{"compound": "hexagonal ReSnSe₄", "space_group": "No. 187", "method": "optB88-vdW", "mean atomic volume [A^3/atom]": 24.1}
{"compound": "cubic titanium dioxide", "space_group": "No. 225", "system": "fixed HfO₂ cell", "method": "revPBE", "calculated minimum direct band gap [eV]": 1.453, "expt.": "unstrained TiO2 (anatase, I41/amd): smallest direct gap = 3.98 eV (experiment quoted from earlier work)"}